Calculated properties

crystal  symmetry  case  method  remark  VBM depth below vacuum [eV]  measured
YScInN3  Imm2  (010) slab, 9.4 Å slab  HSE03  -  4.31  -
GeSiO4  Pmn21  (100) surface, 7.0 Å film  GGA-PBEsol  -  6.94  -
3R-MoS2  R3m  sheet, 1 layer  PBE+D3(BJ)  -  5.92  MoS2 (2H monolayer, P63/mmc): ionisation energy 6.02 eV (monolayer, UPS)
ruthenium ditelluride (RuTe2)  -  film with its surfaces parallel to the (010) planes, about 13 Å thick, with sulfur in place of the outermost tellurium  GGA-PBE  -  4.81  -
K2NaAlAs2  Ibam  (010) surface, 7.6 Å film  r²SCAN  -  2.01  -
Mg3Zn2CdO6  P31m  (10-10) slab, 14.9 Å slab  PBE+D3  -  5.86  -
Al2PAs  R3m  (11-20) surface, 9.9 Å film  r²SCAN  -  5.76  -
alpha-GeSe  Pnma  sheet, 2 layers  HSE06@PBE  -  5.00  GeSe (orthorhombic (GeS-type, Pnma)): ionisation energy 5.47 eV (photoemission)
gallium antimonide (GaSb)  -  film with its surfaces parallel to the (110) planes, about 9 Å thick, with arsenic in place of the outermost antimony  LDA  -  4.90  -
ordered Mg0.5Cd0.5S  P3m1  (11-20) slab, 6.1 Å slab  GGA-PBEsol  -  6.22  -
SnSi2Ge3  Imm2  (010) slab, 6.1 Å slab, dangling bonds saturated with H  GGA-PBEsol  -  4.24  -
Si5GeP6  -  atomically thin sheet  HSE06@PBE  doubtful: the result may have an error that comes from the set-up or the analysis  6.21  -
In2AlAs3  I-4m2  (100) surface, 4.2 Å film  GGA-PBEsol  -  5.20  -
scheelite-type PbWO4  I41/a  (001) surface, 5.8 Å film  LDA  -  6.28  -
InAs  -  (110) film, about 9 Å thick, with N for the outermost As  GGA-PBEsol  -  4.84  -
In3Al3Se4Te2  -  atomically thin sheet  PBE+SOC  doubtful  5.10  -
ordered In0.5Al0.5Sb  R3m  (11-20) slab, 9.1 Å slab  GGA-PBE  -  4.75  -
MoWS4  -  sheet  optB86b-vdW  -  6.00  -
SbVC2  R3m  atomically thin sheet, 3L  HSE06  doubtful  5.93  -
MgZn2Te3  Imm2  (100) slab, 10.9 Å slab  r²SCAN  -  5.63  -
YInTeSe  R3m  (11-20) slab, 4.2 Å slab  AM05  -  4.79  -
arsenic telluride (As2Te3)  C2/m  atomically thin sheet, 3L  LDA  -  4.94  -
TiGeO4  P21/c  (001) surface, 7.4 Å film  optB88-vdW  -  6.81  -
ordered Cd0.5Hg0.5Se0.5Te0.5  R3m  (11-20) slab, 8.9 Å slab  revTPSS  -  5.27  -
chalcopyrite copper gallium diselenide  -  (110) slab, 6.0 Å slab  PBE+D3  -  5.23  -
ordered Cd0.5Zn0.5S0.5Se0.5  P3m1  (11-20) slab, 6.2 Å slab  PBE0@PBE  -  7.07  -
ordered Mg0.75Zn0.25O  R-3m  (11-20) slab, 4.5 Å slab  GGA-PBEsol  -  4.32  -
ordered Cd0.5Zn0.5Cl2  -  atomically thin sheet  r²SCAN  -  8.29  -
chalcopyrite AgInS2  I-42d  (110) surface, 8.2 Å film  GGA-PBEsol  -  5.83  -
delta-gallium selenide  -  atomically thin sheet, 2L  rev-vdW-DF2  -  5.67  GaSe (P-6m2): ionisation energy 5.4 eV (ultraviolet photoemission in ultrahigh vacuum)
Sn2AsBr  Pmn21  atomically thin sheet, 2L  rev-vdW-DF2  -  5.29  -
W2MoTe3SSe2  -  atomically thin sheet  HSE06@PBE  doubtful  4.89  -